DFT results

| formula | symmetry | case | method | remark | calculated energy band gap [eV] | measured |
|---|---|---|---|---|---|---|
| FeLi<sub>2</sub>O<sub>4</sub> | #63 | - | PBE0 | not the ground state; doubtful | 3.13 | - |
| ZnHgCaSi<sub>2</sub> | #119 | - | HSE06 | - | 0.00 | - |
| defect pyrochlore SnPbO<sub>3</sub> | - | external pressure of 2 GPa | LDA | - | 0.00 | SnPbO3 (Fd-3m) at ambient pressure: band gap 2.8 eV (powder, UV-vis diffuse reflectance) |
| CBr<sub>2</sub>Se<sub>4</sub> | #33 | ε_[010] = +1.5%, uniaxial | r²SCAN+rVV10 | - | 1.78 | - |